Computed values

When stannite Cu₂SiTe₄Zn (I-42m, tetragonal) (+2.4% (100) biaxial strain) is calculated with DFT-HSE06, the calculated min. direct gap is 1.042 eV. In experiments on unstrained Cu2SiTe4Zn (stannite, I-42m), the band gap is 1.47 eV (300 K, direct). When orthorhombic disilicon dinitride oxide (Cmc2₁, orthorhombic) (+3% (001) biaxial strain) is calculated with DFT-HSE06, the calculated min. direct gap is 6.144 eV. We ran HSE06+D3 on HfS2 (R-3m) (at 0.5 GPa) and found that its calculated min. direct gap is 2.936 eV. We ran DFT-HSE06 on RbNaTeBr6 (P312) and found that its calculated min. direct gap is 3.374 eV. When monoclinic AsCsZn (C2/m, monoclinic) (2 GPa) is calculated with DFT-HSE06, the calculated min. direct gap is 1.872 eV. We ran PBEsol+D3(BJ) on monoclinic ordered Sr₀.₅Ca₀.₅O₂ (C2, monoclinic) and found that its calculated min. direct gap is 3.365 eV. We ran DFT-HSE06 on trigonal B₄P₃Sb (P3m1, trigonal) ([1-100] axis strained by +1%, remaining dimensions unchanged) and found that its calculated min. direct gap is 1.809 eV. We ran DFT-HSE06 on trigonal Al₃As₂Sb (P3m1, trigonal) (+2% (0001) biaxial strain) and found that its calculated min. direct gap is 1.328 eV. We ran DFT-PBEsol on hexagonal AgCaSb (P6₃mc, hexagonal) (remark: doubtful: the gap is so narrow that the bands may be crossed or inverted) and found that its calculated min. direct gap is 0.495 eV. We ran evGW0@r2SCAN on orthorhombic AgPbRhS₄ (Imma, orthorhombic) and found that its calculated min. direct gap is 0.615 eV. We ran PBEsol+D3(BJ) on rhombohedral AlBGa₄N₆ (R3, rhombohedral) and found that its calculated min. direct gap is 2.714 eV. When monoclinic Au₂CdF₈ (C2/m, monoclinic) (cell parameters taken from MgAu₂F₈) is calculated with DFT-HSE06, the calculated min. direct gap is 3.816 eV. When rutile stannic oxide ((110) in-plane biaxial strain of +3.6%, no out-of-plane cell relaxation) is calculated with HISS, the calculated min. direct gap is 3.074 eV. As measured, SnO2 (P42/mnm) has a band gap of 3.6 eV (n-type). We ran r2SCANh on InAl2P2Sb (I-4m2) and found that its calculated min. direct gap is 1.801 eV. We ran evGW@r2SCAN on rhombohedral N₉Sb (R-3, rhombohedral) (4 GPa) and found that its calculated min. direct gap is 4.534 eV. We ran TPSSh on monoclinic GaI₄In₂Na (P2/m, monoclinic) (uniaxial strain ε = -1.5% along [001]) and found that its calculated min. direct gap is 1.952 eV. We ran N12-SX on trigonal S₃Se₃Sn₂Ti (P3m1, trigonal) and found that its calculated min. direct gap is 1.091 eV. When orthorhombic Au₂KRbSSe (Amm2, orthorhombic) (-0.5% (001) biaxial strain) is calculated with DFT-HSE06, the calculated min. direct gap is 3.102 eV. When β-selenium(IV) oxide ((001) in-plane biaxial strain of +1.6%, no out-of-plane cell relaxation) is calculated with TPSS, the calculated min. direct gap is 3.917 eV. When orthorhombic HfO₄Sn (Cmmm, orthorhombic) (-2.25% (100) biaxial strain) is calculated with DFT (LDA), the calculated min. direct gap is 2.471 eV. When wurtzite GaP (P63mc) is calculated with QSGW, the calculated min. direct gap is 2.630 eV. When GaP (P63mc) is measured, the band gap is 2.19 eV (nanostructure, film, 10 K, photoluminescence excitation). We ran DFT-HSE06 on trigonal C₃HfSi₂ (P3m1, trigonal) and found that its calculated min. direct gap is 1.754 eV. When BeCdGe2As4 (I-4) is calculated with DFT-HSE06, the calculated min. direct gap is 1.106 eV. We ran rev-vdW-DF2 on alpha-N (Pa-3) and found that its calculated min. direct gap is 7.368 eV. When N2 (Pa-3) is measured, the optical gap is 8.5 eV (film, 6 K, VUV absorption).